DFT results

Calculations on Sc3Ir3BeSi2 (P-62m, hexagonal) with DFT (r2SCAN) yield an enthalpy of formation of -1.08 eV per atom.
Calculations on Rb2MgSiS4 (F222, orthorhombic) with r²SCAN+rVV10 yield an enthalpy of formation of -1.38 eV per atom.
Calculations on Li5Cr8Mo3O19 (P1) with r²SCAN+U yield an enthalpy of formation of -2.23 eV per atom.
Calculations on ordered In0.25Ga0.25Al0.5P (I-42m, tetragonal) with r²SCAN+rVV10 yield an enthalpy of formation of -0.57 eV per atom.
Calculations on KGd3S5 (Cmcm, orthorhombic) with DFT (PBE) yield an enthalpy of formation of -1.97 eV per atom.
Calculations on PSCl3 (Pnma) with r²SCAN+D4 yield an enthalpy of formation of -0.73 eV per atom.
Calculations on Co5Se4I2 (P-3m1) with r²SCAN+rVV10 yield an enthalpy of formation of -0.21 eV per atom.
Calculations on Tl2Ca(CO3)2 (P-6m2, hexagonal) with optB86b-vdW yield an enthalpy of formation of -1.69 eV per atom.
With r²SCAN+rVV10, we obtain for EuHI (P4/nmm, tetragonal) an enthalpy of formation of -1.35 eV per atom.
With r²SCAN+rVV10, we obtain for zinc-blende CaTe an enthalpy of formation of -1.60 eV per atom. Experiment gives CaTe (NaCl type, Fm-3m) a formation enthalpy of -65 kcal/mol (298 K).
With DFT (r2SCAN), we obtain for BaRu2O7 (C2, monoclinic) an enthalpy of formation of -1.39 eV per atom.
With DFT (r2SCAN), we obtain for VSO4 (Cmcm, orthorhombic) an enthalpy of formation of -1.80 eV per atom.
Calculations on Mg5Ir2O5(BO3)2 (C2/m, monoclinic) with DFT (r2SCAN) yield an enthalpy of formation of -2.18 eV per atom.
With r²SCAN+rVV10, we obtain for antifluorite Rb2Te (Fm-3m) an enthalpy of formation of -1.19 eV per atom.
With DFT (r2SCAN), we obtain for MgCu2 (P6/mmm, hexagonal) an enthalpy of formation of 0.00 eV per atom. When MgCu2 (Fd-3m) is measured, the formation enthalpy is -35 kJ/mol (by solution calorimetry in liquid aluminium).
Calculations on SiHS (R-3, rhombohedral) with DFT (r2SCAN) yield an enthalpy of formation of -0.34 eV per atom.
Calculations on FeNiB2 (Pmc21, orthorhombic) with DFT (PBE) yield an enthalpy of formation of -0.33 eV per atom.
Calculations on Co6H (P-3m1) with DFT (r2SCAN) yield an enthalpy of formation of 0.04 eV per atom.
Calculations on CaMoF6 (P-1, triclinic) with r²SCAN+U yield an enthalpy of formation of -3.31 eV per atom.
With DFT (r2SCAN), we obtain for LiAgMnTe2 (Fdd2, orthorhombic) an enthalpy of formation of -0.59 eV per atom.
Calculations on Li6Sn (R-3m, rhombohedral) with DFT (PBE) yield an enthalpy of formation of -0.25 eV per atom.
Calculations on Ag5BeF4 (P4/n, tetragonal) with DFT (r2SCAN) yield an enthalpy of formation of -1.46 eV per atom.
Calculations on Fe3OsO8 (P-3m1, trigonal) with r²SCAN+U yield an enthalpy of formation of -1.37 eV per atom.
With DFT (r2SCAN), we obtain for Li12BaSr4 (P-6m2) an enthalpy of formation of 0.02 eV per atom.
With DFT (r2SCAN), we obtain for SrAl2Sn2 (P-3m1, trigonal) an enthalpy of formation of -0.32 eV per atom.
Calculations on CsEuI3 (Pnma) with r²SCAN+rVV10 yield an enthalpy of formation of -1.84 eV per atom.
Calculations on Ba(IO3)2 (C2/c, monoclinic) with DFT (PBE) yield an enthalpy of formation of -1.01 eV per atom. Experiment gives it a formation enthalpy of -1048 kJ/mol (monoclinic).
Calculations on NiCoMnF6 (P42nm, tetragonal) with r²SCAN+U yield an enthalpy of formation of -2.54 eV per atom.
With DFT (r2SCAN), we obtain for Au2GaAl (P21/m) an enthalpy of formation of -0.31 eV per atom.
Calculations on Cs3FeO3 (P21/m, monoclinic) with r²SCAN+rVV10 yield an enthalpy of formation of -1.56 eV per atom.
With DFT (PBE), we obtain for NaCuO (I4/mmm, tetragonal) an enthalpy of formation of -0.99 eV per atom.
With DFT (PBE), we obtain for Ti2NSe (P63/mmc, hexagonal) an enthalpy of formation of -1.39 eV per atom.